| Crystal | Symmetry | System | Theory | Remark | Result | lab value |
|---|---|---|---|---|---|---|
| TlBaPrSc2Se2S4 | Cc | temperature: 300 | Boltzmann equation in the hybrid HSE06 | - | average lattice thermal conductivity at room temperature from the Boltzmann transport equation (HSE06) 0.53 W/m-K; smallest eigenvalue of κ_lat (HSE06, phonon BTE, T = 300 K) 0.41 W/m-K; κ_L,max/κ_L,min at room temperature (HSE06, BTE) 1.81; mean fractional phonon linewidth ⟨Γ/ω⟩ at room temperature from HSE06 6.1 %; relative coherence contribution to the lattice thermal conductivity at room temperature (HSE06) 51 % | - |
| MnFe2B4 | Immm | - | r2SCAN meta-GGA | - | transport spin polarization (negative if minority spins dominate) 0.00 %; minimum plasma frequency over all directions 2.01 eV; maximum plasma frequency over all directions 3.26 eV; ρλ 21.9 10⁻¹⁶ Ω m²; ρ × λ (best axis) 15.7 10⁻¹⁶ Ω m²; ρλ figure of merit along the least favorable axis 34.1 10⁻¹⁶ Ω m² | - |
| CdGa4Bi4S | R3m | - | Meep, on r²SCAN+rVV10 | - | contrast for dense lines and spaces on the mask 92.6 %; mask's best-focus shift between two pitches 14.0 nm | - |
| SiO2 (silicon dioxide) | C2 | - | r2SCAN meta-GGA | without LO-TO splitting | highest Γ-point phonon frequency 1250 cm⁻¹ | SiO2 (P42/mnm): highest zone-centre phonon = 966.2 cm⁻¹ (Raman) |